First-principles data

LDA run on CdHgS2 (P3m1, trigonal), +2.4% biaxial strain in the (10-10) plane finished: energy relative to the unstrained cell = 6.981 meV/atom, mean in-plane stress, positive in tension = 2.005 GPa
PBE run on Pb3ZrTi2O9 (P4mm, tetragonal), +2.4% biaxial strain in the (100) plane finished: energy relative to the unstrained cell = 5.309 meV/atom, mean in-plane stress, positive in tension = 2.360 GPa
r2SCAN run on K2LiLuCl6 (R-3m, rhombohedral) finished: formation energy = -2.34 eV/atom
PBE run on Y2InGa5 (I4/mmm, tetragonal) finished: formation energy = -0.49 eV/atom
LDA run on Au3Ag2Sn (C2/m, monoclinic), -2.4% biaxial strain in the (001) plane (remark: doubtful) finished: energy relative to the unstrained cell = 16.70 meV/atom
PBEsol run on AuAlTe2 (R3m, rhombohedral) finished: calculated band gap = 0.00 eV
PBE run on FeNiO2 (P4/mmm, tetragonal) finished: density of states within about 0.2 eV of the Fermi level = 0.934 states/eV per atom, mean Fermi velocity = 1.299 10⁵ m/s, spin polarisation near the Fermi level = -93.81 %, largest spin moment on one atom = 3.689 μB
PET-OMat-S (machine-learned potential) run on Hg5S4Se (Cm, monoclinic) (remark: without LO-TO splitting) finished: highest zone-center phonon frequency = 260 cm-1
PET-OMAD-S+D3(BJ) (machine-learned potential) run on cubic barium chloride finished: volume = 30.7 Å³/atom; vs lab value: volume = 32.95 Å³/atom (diffraction)
PBEsol run on Li2RhAl (F-43m) finished: volume = 13.3 Å³/atom; vs lab value: volume = 13.57 Å³/atom (diffraction)
r2SCAN run on ZrTi3Si2Ge2 (Pm, monoclinic), at 12 GPa finished: density of states within about 0.2 eV of the Fermi level = 0.341 states/eV per atom
PET-OMAD-S (machine-learned potential) run on MgZn2O3 (P3m1, trigonal), -1.5% biaxial strain in the (0001) plane finished: volume = 11.7 Å³/atom
PBEsol run on Sr3HfZr2O9 (P4/mmm, tetragonal), +1% uniaxial strain along [001] finished: calculated smallest direct gap = 3.636 eV
HSE06 run on PbBi2Te4, sheet finished: electron affinity = 4.40 eV
PBEsol run on BaCaZr2O6 (P4/mmm, tetragonal) finished: formation energy = -3.32 eV/atom
PBEsol run on HfW2S3Se3, sheet, +0.5% biaxial strain in its plane (remark: doubtful) finished: ionization energy = 5.68 eV
LDA run on WMoN2 (P-6m2) finished: formation energy = -0.96 eV/atom
PET-OMat-S (machine-learned potential) run on TaNb4N5 (Amm2, orthorhombic), +0.75% biaxial strain in the (001) plane finished: energy relative to the unstrained cell = 2.814 meV/atom, mean in-plane stress, positive in tension = 5.302 GPa
LDA run on LaCo2B2 (I4/mmm, tetragonal) finished: volume = 12.6 Å³/atom
PBE run on IrIn2 (Fddd, orthorhombic), -1.6% biaxial strain in the (010) plane finished: longest distance from Ir to its first shell of neighbours = 2.926 Å, strain normal to the (010) plane = 1.612 %
PBEsol run on In2SbCl (R-3m, rhombohedral) finished: density of states within about 0.2 eV of the Fermi level = 0.485 states/eV per atom, mean Fermi velocity = 5.096 10⁵ m/s
r2SCAN run on BePb2S2Se (P3m1, trigonal) finished: volume = 27.2 Å³/atom
r2SCAN run on pyrochlore silver tantalate (Fd-3m, cubic), +2.4% biaxial strain in the (110) plane finished: calculated band gap = 1.27 eV
RPBE run on alpha-cobalt, started as P-3m1 (remark: doubtful) finished: mean Fermi velocity = 3.406 10⁵ m/s
PBE run on Fe2WMoO8 (P2, monoclinic), -1.6% biaxial strain in the (010) plane finished: longest distance from O to its first shell of neighbours = 2.161 Å, strain normal to the (010) plane = 1.688 %
r2SCAN run on B2 NiSi (Pm-3m) finished: formation energy = -0.24 eV/atom; vs lab value: NiSi (Pnma): formation enthalpy = -85.772 kJ/mol
EAM (force field) run on Fe3PtNi3 (R3m, rhombohedral) finished: shear modulus (Hill average) = 48.31 GPa, Young's modulus (Hill average) = 130.8 GPa, elastic constant C11 = 249.4 GPa, elastic constant C12 = 116.0 GPa, elastic constant C13 = 85.71 GPa, elastic constant C33 = 270.2 GPa
PBE run on Pb2HfTiS6 (Pmm2) (remark: doubtful) finished: mean electron effective mass = 0.70 m_e
r2SCAN run on HfGeO4 (hafnium germanate) (C2/m, monoclinic), on the lattice of HfTiO4 finished: calculated band gap = 4.06 eV
PBEsol run on KCs3BrICl2 (P4/mmm, tetragonal) finished: lattice constant a = 7.167 Å, lattice constant c = 6.960 Å, density = 3.324 g/cm³, mean distance to the nearest neighbour = 3.480 Å, shortest distance from Cl to its first shell of neighbours = 3.480 Å, longest distance from Cl to its first shell of neighbours = 3.584 Å
HSE06@PBE run on Hf3ZrO8 (P1), +1.5% shear strain between [010] and [001] finished: calculated band gap = 5.81 eV
WC run on Nb3Te4 (P63/m), -2% uniaxial strain along [1-100] finished: density of states within about 0.4 eV of the Fermi level = 0.452 states/eV per atom